First-principles data

Q: What does PBE give for WSi (P-6m2, #187)?
A: The volume is 15 Å³/atom.

Q: What does MS2 give for ordered Hg0.5Cd0.5Se (P3m1, #156)?
A: The volume is 29 Å³/atom.

Task: estimate the PBEsol result for RuPtPdNi (Pmmm, #47).
Answer: volume 13 Å³/atom

In experiments on Co (P63/mmc), the volume is 11.08 Å³/atom (diffraction).
Task: estimate the PBE result for hcp cobalt (P63/mmc, #194).
Answer: volume 11 Å³/atom